{"compound": "AlTaO4", "space_group": "P2/c", "method": "DFT-PBE", "remark": "doubtful: it includes the strain energy of another functional's geometry", "energy per atom referenced to the P4̄m2 structure [meV/atom]": -200.8}
{"compound": "InAlO3", "space_group": "R3m", "method": "DFT-r2SCAN", "computed Eg^dir [eV]": 1.095}
{"compound": "ordered CsCaCl₁.₅Br₁.₅", "space_group": "Pmm2, No. 25", "method": "HSE06@PBE", "computed Eg^dir [eV]": 5.839}
{"compound": "ordered W₀.₅Mo₀.₅S₂", "system": "isolated sheet, -1.5% biaxial strain in its plane", "method": "DFT-PBE", "energy relative to the unstrained structure [meV/atom]": 7.542, "average in-plane stress σ2D (+ tensile, − compressive) [N/m]": -2.705}
{"compound": "In₄AsN₃", "space_group": "Cm, No. 8", "method": "DFT (LDA)", "volume [Å^3/atom]": 18.0}
{"compound": "NaSn₂", "space_group": "I4/mmm, No. 139", "method": "DFT-PBE", "density of states N(E) averaged over approximately EF ± 0.2 eV [states/eV per atom]": 0.465, "average Fermi velocity [10⁵ m/s]": 8.189}
{"compound": "NiAs-type CrSe", "space_group": "P6₃/mmc, No. 194", "method": "DFT-PBE", "remark": "not the ground state", "magnetic moment per atom [Bohr magnetons per atom]": 1.90}
{"compound": "ordered Sc₀.₅In₀.₅N", "space_group": "R3̄m, No. 166", "system": "+2% biaxial strain in the (0001) plane", "method": "DFT-PBEsol", "remark": "without LO-TO splitting", "ω_max(Γ) [cm-1]": 556}
{"compound": "ZrTaSi₄", "space_group": "F222, No. 22", "system": "+3% uniaxial strain along [001], other dimensions held", "method": "DFT-PBE", "density of states N(E) averaged over approximately EF ± 0.2 eV [states/eV per atom]": 0.253, "energy relative to the unstrained structure [meV/atom]": 15.55, "tension-positive uniaxial stress [GPa]": 10.12}
{"compound": "PdNiSi₂", "space_group": "Pmn2₁, No. 31", "system": "-1% biaxial strain in the (100) plane", "method": "DFT-PBE", "longest Ni bond length in the first coordination shell [Å]": 2.810, "out-of-plane strain normal to (100) [%]": 1.319}
{"compound": "SiO₂", "space_group": "I4̄, No. 82", "method": "MACE-MPA-0 (machine-learned potential)", "remark": "doubtful", "formation energy per atom [eV/atom]": -2.98, "lab value": "SiO2 (alpha quartz, P3121): formation enthalpy -910.94 kJ/mol"}
{"compound": "Cs₂TeI₆", "space_group": "Fm3̄m, No. 225", "system": "+2.4% shear strain between [110] and [001]", "method": "DFT-PBEsol", "computed band gap [eV]": 1.13, "lab value": "unstrained Cs2TeI6 (Fm-3m): band gap 1.5 eV (powder, 300 K, UV-vis absorption)"}
{"compound": "Pb2CGe", "space_group": "P3m1", "method": "rev-vdW-DF2", "density of states N(E) averaged over approximately EF ± 0.2 eV [states/eV per atom]": 0.452}
{"compound": "ordered ZnS₀.₅Se₀.₅", "space_group": "P6₃mc, No. 186", "method": "PET-OMat-S (machine-learned potential)", "volume [Å^3/atom]": 21.9}
{"compound": "TaMnMoP₃", "space_group": "R3, No. 146", "method": "AM05", "magnetic moment per atom [Bohr magnetons per atom]": 0.07}
{"compound": "InW₃", "space_group": "Fm3̄m, No. 225", "method": "DFT (LDA)", "density of states N(E) averaged over approximately EF ± 0.2 eV [states/eV per atom]": 0.799, "average Fermi velocity [10⁵ m/s]": 4.076}